Simulation summary

When a film, in (111) orientation, of SrF₂ (around 10 angstroms thick, outermost fluorine swapped out for chlorine) is calculated with r²SCAN, the electron affinity χ is 3.13 eV.

We ran r2SCAN+D3(BJ)-ATM on a (110)-oriented MgZn₄O₅ surface (I4/mmm, tetragonal) (4.3-Å-thick slab) and found that its electron affinity χ is 3.48 eV. Experiment gives Zn0.8Mg0.2O (P63mc) an electron affinity of 3.7 eV (film, UPS and UV-vis Tauc gap).

When the (010) surface of CdSbS2Br (C2/m) (3.9 Å film) is calculated with PBEsol, the electron affinity χ is 3.87 eV.

We ran HSE06@PBE on a two-dimensional structure of W₂Se₃Te (C2/m, monoclinic) (2-layer) and found that its electron affinity χ is 3.62 eV.